First-principles data

With DFT-PBEsol, we obtain for Heusler LiPd2Ge (Fm-3m) (-1% uniaxial strain along [001]) a density ρ of 9.043 g cm⁻³, a ⟨d_NN⟩ of 2.593 angstrom, a minimum first-shell coordination distance d_min of Ge of 2.593 angstrom, a longest Ge bond length in the first coordination shell of 2.593 angstrom and a mean lateral strain ε_lat of 0.522 %.

Calculations on Hg2SeS (P-4m2) with PET-OMAD-S (machine-learned potential) yield an alloy formation enthalpy from the F-43m parent compounds HgS and HgSe of 4.548 meV/atom.

With DFT-PBEsol, we obtain for LiGa (Fd-3m) (-3% biaxial strain in the (001) plane, other dimensions held) (remark: doubtful) a ⟨d_NN⟩ of 2.611 angstrom, a minimum first-shell coordination distance d_min of Ga of 2.611 angstrom and a longest Ga bond length in the first coordination shell of 2.611 angstrom.

With DFT (r2SCAN), we obtain for NbW₄ (R-3m) a calculated energy band gap of 0.00 eV.

With PET-OMat-S (machine-learned potential), we obtain for C₂TaV (P-6m2) a bulk elastic modulus of 231 GPa.

With DFT-PBE, we obtain for rocksalt SrTe (P = 0.5 GPa) a hole effective mass (harmonic mean over directions) of 0.356 m_e.

With DFT (r2SCAN), we obtain for Pd (P = 10 GPa) an e-ph coupling constant of 0.354 and an electron mean free path at 300 K of 8.961 nm.

With DFT (r2SCAN), we obtain for Hf3MoN4 (P-6m2) a volume per atom of 11.2 Å³/atom.

Experiment gives Pt3Sn (Pm-3m) at ambient pressure a volume of 16.00 Å³/atom (diffraction). Calculations on L12 Pt₃Sn (P = 8 GPa) with PET-OMAD-S (machine-learned potential) yield a volume per atom of 15.5 Å³/atom.

With DFT-PBEsol, we obtain for B₃InP₄ (I-42m) a volume per atom of 14.3 Å³/atom.

With hybrid DFT (HSE06), we obtain for AuCl₆Cs₂Sb (Fm-3m) (in the Cs₂AgSbCl₆ lattice) a calculated E_g (direct) of 2.317 eV.

With DFT-PBEsol, we obtain for Zn2STe (P3m1) a lowest Γ-point phonon frequency excluding acoustic modes (imaginary reported as negative) of 47.56 1/cm, an average lattice thermal conductivity at 300 K of 9.254 W/(m K), an in-plane (⊥ c) lattice thermal conductivity at 300 K of 10.13 W/(m K) and an orientation-averaged phonon thermal conductivity at 300 K for isotopically pure material of 9.630 W/(m K).

With DFT-PBEsol, we obtain for B1 MgS an electron effective mass m* of 0.34 m_e.

When NZr (Fm-3m) is measured, the plasma energy is 7.66 eV (film, 295 K, Drude-Lorentz fit to published optical spectra). Calculations on cubic NZr (P = 4 GPa) with DFT-PBEsol yield a density of electronic states g(E) within roughly 0.2 eV on either side of the Fermi level of 0.320 states/eV per atom, a mean Fermi speed of 10.51 10⁵ m/s, a direction-averaged ω_p of 9.020 eV and a directionally averaged resistivity–mean free path product of 6.515 10⁻¹⁶ Ω m².

With DFT-PBEsol, we obtain for AsMo (I4₁md) an elastic stiffness c13 of 151.2 GPa, an elastic stiffness c33 of 260.7 GPa, an elastic stiffness c44 of 82.51 GPa, a Poisson's ratio (Hill) of 0.307, a longitudinal sound velocity v_l (polycrystalline) of 6.038 km s⁻¹ and a polycrystalline transverse sound velocity of 3.185 km s⁻¹.

When unstrained LaPd3 (Pm-3m) is measured, the volume is 18.85 Å³/atom (diffraction). Calculations on L12 LaPd₃ (Pm-3m) (-2.4% (001) biaxial strain) with PET-OMAD-S (machine-learned potential) yield a volume per atom of 17.5 Å³/atom.